First-principles data

Within vdW-DF-cx, an antimony-on-zinc substitution (site 3 of 3) in Zn6CdS7 (C2) (1-in-12 replacement) (remark: doubtful) is found to have a net spin moment of the cell of 0.500 μB and a largest spin moment on one atom of 0.272 μB.
Within EV93, the (10-11) face of Ga2BaGe2 (P-3m1) (film 13.4 angstroms in thickness) is found to have a work function of 2.93 eV.
Ga substituting for Cd (next to 3 S and 1 Se) in Cd2Zn3SSe4 (R3m) (1 in 8) was studied in r2SCAN meta-GGA, where its lattice constant a equals 4.092 Å, its lattice constant c equals 50.39 Å, its mean distance from the doped site to its 4 nearest neighbours equals 2.429 Å and its change in volume per atom equals -0.228 %.
A (010) thin film of Pt2MoSi2Ge (around 9 Å in thickness, indices relative to the ordered structure's axes, outermost Si exchanged for V) was studied in GGA-PBEsol, where its work function equals 3.74 eV.
A neutral missing indium atom (site 3 of 3) in AlInN2 (Cm) (calculated in a cell of 32 atoms) was studied in GGA-PBEsol, where its net spin moment of the cell equals 3 μB and its largest spin moment on one atom equals 0.595 μB.
A bismuth-on-tantalum substitution in Pt2TaSe6 (P-3m1) (1-in-4 replacement) was studied in PET-OMat-S (machine-learned potential) (remark: doubtful: it includes the strain energy of another functional's geometry), where its substitution energy equals 1.65 eV.
The (110) face of PuSb2 (Cmce) (film 4.3 angstroms in thickness) was studied in GGA-PBEsol, where its density of states within about 0.4 eV of the Fermi level equals 2.427 states/eV per atom, its spin polarisation near the Fermi level equals 88.71 % and its largest spin moment on one atom equals 4.925 μB.
Within HSE06 hybrid DFT, AlMnTe4 (P2/m) is found to have a largest spin moment on one atom of 3.908 μB.
The (110) face of SnSrO3 (Cmcm) (film 9.2 angstroms in thickness) was studied in AM05, where its ionization energy equals 4.57 eV. As measured, SnSrO3 (Pnma) has an ionisation energy of 8.024 eV (film, 11 nm, in situ UPS).
BaRuO3 (Imma) was studied in r2SCAN meta-GGA, where its density of states within about 0.4 eV of the Fermi level equals 0.303 states/eV per atom, its spin polarisation near the Fermi level equals -40.12 % and its largest spin moment on one atom equals 1.452 μB.
The (100) face of SrHN (I4mm) (film 9.4 angstroms in thickness) was studied in HSE06 hybrid DFT, where its electron affinity equals 1.29 eV.
Within GGA-PBEsol, a sheet of Hf3S2SeTe3 (remark: doubtful) is found to have a work function of 4.71 eV.